When tetragonal CaGeN in P4/nmm, tetragonal is calculated with MACE-MPA-0 (machine-learned potential), the volume per atom is 16.0 Å³ per atom.
When hexagonal AlNbNi2 in P6_3/mmc, hexagonal is calculated with OFR2, the mean density of states in a window of roughly ±0.2 eV centred on EF is 0.595 states/eV per atom.
When beta-cristobalite O2Si in I-42d, tetragonal (+1% axial strain in the [100] direction) is calculated with r2SCAN, the volume per atom is 15.2 Å³ per atom. In the lab, unstrained O2Si (P3221) shows a volume of 12.56 Å³/atom (298 K, diffraction).
We ran r2SCAN on monoclinic Ag2SiTe3 in Cm, monoclinic and found that its lattice constant a is 7.761 Å, its lattice constant b is 13.09 Å, its unit-cell edge length c is 4.349 Å, its volumetric mass density is 5.683 g/cm³, its mean nearest-neighbor separation is 2.610 Å and its mean nearest-neighbour (NN) distance of silicon for a coordination number of 4 is 2.583 Å.
When rhombohedral N8Si5Zr in R-3m, rhombohedral (lattice fixed to that of ZrGe5N8) is calculated with HSE06, the calculated band-gap energy is 2.25 eV.
We ran r2SCAN on ZnHgSe2 in P3m1 (remark: doubtful: the gap is so narrow that the bands may be crossed or inverted) and found that its calculated band-gap energy is 0.13 eV.
We ran r2SCAN on cubic InMo3 in Pm-3n, cubic and found that its mean density of states in a window of roughly ±0.2 eV centred on EF is 0.511 states/eV per atom, its VRH shear modulus G is 99.43 GPa, its VRH-averaged elastic modulus E is 259.7 GPa, its second-order elastic constant C11 is 404.1 GPa, its second-order elastic constant C12 is 132.7 GPa and its second-order elastic constant C44 is 80.59 GPa.
We ran PBEsol on eta-AuSn4 in Ccce, orthorhombic (+1.6% equibiaxial strain in (001)) and found that its calculated band-gap energy is 0.00 eV.
We ran PBEsol on trigonal BaIrO6Si in P312, trigonal (-1% axial strain in the [11-20] direction) and found that its magnetization M is 0.14 μ_B/atom.
We ran PBEsol on NaMgAsO4 in I-4 (at 5 GPa) and found that its calculated Eg (direct) is 4.469 eV.
We ran PET-OMat-S (machine-learned potential) on rhombohedral Cu3SiY2 in R-3m, rhombohedral and found that its lowest optical phonon frequency at Γ (imaginary shown as negative) is 99.09 cm^-1.
When SrO3 in Aea2 (at 15 GPa) is calculated with r2SCAN, the distance from strontium to the furthest atom in its first coordination sphere is 3.288 Å and the volume strain εV is -15.25 %.
We ran r2SCAN+D4 on rhombohedral BN4PSi in R3, rhombohedral and found that its lowest optical phonon frequency at Γ (imaginary shown as negative) is 194.1 cm^-1, its relative permittivity εr (electronic contribution, averaged over directions) is 3.551, its n_avg (long-wavelength limit, mean over directions) is 1.884 and its birefringence n∥ − n⊥ relative to the optic axis is -0.018.
We ran PBEsol+D3 on rhombohedral ordered MgS0.5Te0.5 in R3m, rhombohedral and found that its volume per atom is 27.4 Å³ per atom.
We ran SevenNet-0 (machine-learned potential) on tetragonal Mo3Nb2 in I4/mmm, tetragonal (remark: without LO-TO splitting) and found that its ω_max(Γ) is 206 cm^-1.
When Mg2CuIn in Cmmm is calculated with PBEsol, the lowest optical phonon frequency at Γ (imaginary shown as negative) is -54.77 cm^-1.
We ran rVV10 on monoclinic GePb2Se8Sn in P2/m, monoclinic and found that its mean nearest-neighbour (NN) distance of tin for a coordination number of 6 is 2.959 Å and its mean nearest-neighbour (NN) distance of lead for a coordination number of 6 is 3.038 Å.
We ran PBEsol on orthorhombic Ca2PtZn in Amm2, orthorhombic and found that its volume per atom is 23.6 Å³ per atom.
We ran PBEsol on monoclinic AlGa3N3Sb in Cm, monoclinic and found that its bulk modulus B0 is 49 GPa.
We ran AM05 on cubic CuGeZn in F-43m, cubic (lattice fixed to that of AuZnGe) and found that its mean density of states in a window of roughly ±0.2 eV centred on EF is 0.361 states/eV per atom and its Fermi-surface average of vF is 10.20 10⁵ m/s.
We ran PBEsol on InMoO4F in C2/m (remark: without LO-TO splitting) and found that its ω_max(Γ) is 977 cm^-1.
When tetragonal Al3CNi8 in P422, tetragonal is calculated with r2SCAN (remark: without LO-TO splitting), the ω_max(Γ) is 553 cm^-1.
We ran PET-MAD-S 1.6 (machine-learned potential) on monoclinic AlGa3N3P in Cm, monoclinic and found that its VRH shear modulus G is 84.13 GPa, its VRH-averaged elastic modulus E is 213.0 GPa, its highest phonon frequency at q = 0 for the cell used in the calculation is 619.3 cm^-1, its excess enthalpy over a mechanical mixture of Cm Ga4N3P and Cm Al4N3P is -8.132 meV/atom, its isotropic Poisson ratio (VRH) is 0.266 and its estimated Vickers hardness (empirical correlation) is 12.70 GPa.
We ran r2SCAN+rVV10 on CuNi2AuN in P4/mmm and found that its mean density of states in a window of roughly ±0.2 eV centred on EF is 0.476 states/eV per atom.